Simulation summary

Crystal	Symmetry	Case	Method	Remark	Volume [Å³/atom]	experiment
rhombohedral TaS$_2$ (tantalum disulphide)	R$\bar{3}$m	uniaxial strain ε = -3% along [11$\bar{2}$0]	LDA	-	18.1	unstrained TaS2 (Fmm2): volume = 35.06 Å³/atom (diffraction)
tetragonal BaZrO$_3$ (barium zirconium oxide)	I4/mcm	-	rigid-ion Morse (force field)	doubtful	14.8	BaZrO3 (Pm-3m): volume = 14.73 Å³/atom (diffraction)